Benchmark for C23H12OS2 (C2)

Volume. Calculations give 10.11 Å³/atom with r2SCAN+rVV10. In the lab it is 10.74 Å³/atom (292 K, diffraction).